Computed values

time-dependent r²SCAN gives CaIrSn2 (space group Cmcm) a main peak position of the TDDFT energy-loss function of 15.5 eV. r²SCANh gives Mo$_2$As$_2$O$_9$ (space group Pbcn) a calculated band-gap energy of 2.8 eV. r2SCAN meta-GGA gives TbGaO$_3$ (terbium gallium oxide) (space group Pnma) a mean atomic volume of 11 Å^3/atom. In the lab, AlAs (F-43m) shows a thermal conductivity of 84 W/(m K) (bulk, approximate value). HSE06 hybrid DFT gives AlAs (aluminum arsenide) (temperature: 300) a lattice part of the thermal conductivity parallel to c at 300 K (Boltzmann transport theory, HSE06 hybrid DFT) of 97.84 W m-1 K-1. Experiment gives Zn2TiO4 (spinel, Fd-3m) a formation enthalpy of -1652.1 kJ/mol, or -2.4461 eV/atom (298.15 K). r2SCAN meta-GGA predicts that Zn$_2$TiO$_4$ (zinc titanium oxide) (space group C2/m) has a formation energy from the elements of -2.3 eV atom⁻¹. DFT (PBEsol) predicts that Sc$_2$Si (scandium silicide) (space group Pnma) has a formation energy from the elements of -0.7 eV atom⁻¹. In experiments on YScO3 (Pnma), the density is 4.931 g/cm³ (perovskite, from unit-cell volume). r2SCAN meta-GGA predicts that perovskite YScO$_3$ has a volumetric mass density of 4.93 g/cm3, a decomposition energy ΔE$_d$ (compound minus competing phases) of 15 meV atom⁻¹ and an energy of cohesion of 7.19 eV atom⁻¹. r²SCAN's bands fitted to HSE06's (with spin-orbit coupling) predicts that W$_3$Se$_5$S (space group C2/m) (temperature: 300, bands: hse06, carriers: holes, doping: 19) has a HSE06 band gap of the underlying bands, including spin–orbit coupling of 1.37 eV. r2SCAN meta-GGA predicts that a (01$\bar{1}$2) slab of Au-Al compound Au$_2$Al$_3$ (space group P$\bar{3}$m1) has a surface energy γ of 0.9 J m⁻². r2SCAN meta-GGA predicts that NbVB4 (space group P6/mmm) has an ω$_{log}$ (r2SCAN) of 37.9 meV, a defect-free London length λ$_L$ with the r2SCAN functional of 37 nm, a clean-limit coherence length (r2SCAN) of 208 nm, a superconducting gap variation over the Fermi surface (r2SCAN) of 64 % and a r2SCAN product λ⟨ω²⟩ of EPC constant and mean square phonon frequency of 1199 meV². r²SCAN+U+rVV10 predicts that Ni3(AsO4)2 (space group Cmce) (remark: the magnetic order is undecided) has a maximum atomic magnetic moment μ$_{max}$ of 1.71 Bohr magnetons, a volume magnetization μ$_{0M}$ of 0.17 T and an energy of the lowest non-ferromagnetic order relative to the ferromagnetic state of -5 meV per magnetic atom. G0W0 from r²SCAN (with r²SCAN's spin-orbit coupling added) gives Zn$_3$SeS$_2$ (space group Cc) a calculated G0W0+SOC direct band gap of 3.32 eV and a calculated G₀W₀+SOC gap difference E$_g$(direct) − E$_g$(fundamental) of 0.00 eV. HSE06+D3 predicts that CuPO$_3$F (space group P2$_1$/c) has a maximum IR mode intensity calculated with HSE06 of 799 km/mol per formula unit, a total IR intensity per unit volume (HSE06) of 42.25 km/mol per Å³, a HSE06 intensity of the strongest IR band as a share of the total IR intensity of 24 % and a highest zone-centre vibrational wavenumber from HSE06, excluding the LO shift of 1271 1/cm. Measurements on B4C (R-3m) find a formation enthalpy of -71.1 kJ/mol (298.15 K). r2SCAN meta-GGA predicts that B$_4$C (space group Cm) has a formation energy from the elements of -0.1 eV atom⁻¹. Boltzmann equation in the hybrid HSE06 predicts that Ra$_2$Cu$_3$O$_5$ (radium copper oxide) (space group Cmmm) (remark: without scattering by spins) has an anisotropy factor κ$_{lat}$(max)/κ$_{lat}$(min) at T = 300 K from the BTE with the HSE06 hybrid functional of 2.12, a lowest directional lattice thermal conductivity at 300 K from the Boltzmann transport equation with HSE06 of 2.66 W m-1 K-1 and a directionally averaged HSE06 κ$_L$ at 300 K of 4.15 W m-1 K-1. HSE06+D3 gives CdBe4Te5 (space group I-4m2) a formation energy from the elements of -0.4 eV atom⁻¹. r2SCAN meta-GGA predicts that intermetallic PrPd₂Au₄ (space group I4/mmm) has a ⟨ε$_2$^inter⟩ (λ = 800–2500 nm) of 41.1, an average 700–1350 nm optical absorption per particle volume for a small spherical nanoparticle in water of 4.3 μm² per μm³ and an average 400–700 nm optical absorption per particle volume for a small spherical nanoparticle in water of 20.0 μm² per μm³. r²SCAN+rVV10 gives Mg$_2$Ti$_3$O$_8$ (magnesium titanium oxide) (space group P31c) a magnetic moment of 0.0 Bohr magnetons per atom. DFT (PBEsol) gives the Fe-Co compound FeCo$_2$ (space group I4/mmm) a phonon-limited resistivity along the most conductive direction at 300 K of 2.53 μΩ cm, a mean spin polarization of the phonon-limited electrical conductivity of 91 %, a magnitude of the average transport spin polarization (electron–phonon scattering only) of 91 % and a largest phonon-limited transport spin polarisation along any direction of 93 %. r2SCAN meta-GGA predicts that a (010) slab of Rb$_2$SiAs$_2$ (space group Ibam) has an IP of 2.3 eV. r2SCAN meta-GGA gives a (110) slab of Cd-Zn compound Cd$_2$Zn (space group Fm$\bar{3}$m) a work function Φ of 4.1 eV. r2SCAN meta-GGA predicts that a (110) slab of MgGa$_2$SnN$_4$ (magnesium gallium tin nitride) (space group Pmn2$_1$) has an IP of 5.4 eV. r2SCAN meta-GGA gives Nb5Ga (space group Cmmm) a mean atomic volume of 17 Å^3/atom. r2SCAN meta-GGA gives Ca$_4$Ir$_2$O$_9$ (calcium iridium oxide) (space group C2/m) (remark: the magnetic order is undecided) a magnetic moment of 0.3 Bohr magnetons per atom. As measured, AgGaTe2 (I-42d) has a band gap of 1.32 eV. HSE06 hybrid DFT predicts that AgGaTe2 (space group I-42d) has a calculated lowest direct bandgap of 1.25 eV and a calculated band-gap energy (incl. SOC) of 1.02 eV. r2SCAN meta-GGA gives CaPd3O4 (space group Pm-3n) a magnetic moment of 0.0 Bohr magnetons per atom. the Bethe-Salpeter equation for an X-ray absorption spectrum (on r²SCAN's bands) predicts that Ti$_3$O$_3$N$_2$ (space group Cmcm) has a Bethe–Salpeter N 1s photoabsorption cross section at the lowest-energy peak of 2.52 Mb. r2SCAN meta-GGA gives a (11$\bar{2}$6) slab of Ti-W compound Ti$_3$W$_{13}$ (space group R$\bar{3}$m) a work function Φ of 4.3 eV. r²SCAN+rVV10 gives a (10$\bar{2}$) slab of YSc$_3$S$_6$ (yttrium scandium sulfide) (space group P2$_1$/m) a surface energy γ of 0.9 J m⁻². r²SCANh predicts that BiInO$_2$ (bismuth indium oxide) (space group P6$_3$/mmc) has a calculated band-gap energy of 0.0 eV. Boltzmann equation in r²SCAN, with Sn's mass set to 178.5 gives TiSn$_2$O$_6$ (titanium tin oxide) (space group P4$_2$/mnm) (temperature: 300, mass of: Sn, mass: 178.5) a Tr(κ$_{ph}$)/3 at T = 300 K from the phonon Boltzmann equation at the r2SCAN level, with one atomic species assigned a different mass of 17.51 W m-1 K-1, a largest principal value of the r2SCAN BTE lattice thermal conductivity tensor at 300 K with the mass of one element artificially altered of 19.09 W m-1 K-1, a lattice thermal conductivity along the least conductive direction at 300 K (BTE, r2SCAN, one element's atomic mass modified) of 16.72 W m-1 K-1, a ratio of κ$_{ph}$ along the most conductive direction to that along the least conductive at 300 K with one element assigned a different mass (Boltzmann transport, r²SCAN meta-GGA) of 1.14, a κ$_{lat}$ (avg., isotopically pure, 300 K, r2SCAN-BTE, mass of one element modified) of 18.08 W m-1 K-1 and a mean relative phonon linewidth at 300 K (BTE, r2SCAN, one element's mass changed) of 1.50 %. r²SCAN, for the best-conducting or the mean polarisation predicts that Ca3Pt4Al7 (space group C2/m) has a lowest plasmon resonance energy (max-conductivity or avg. polarization) of 15.08 eV.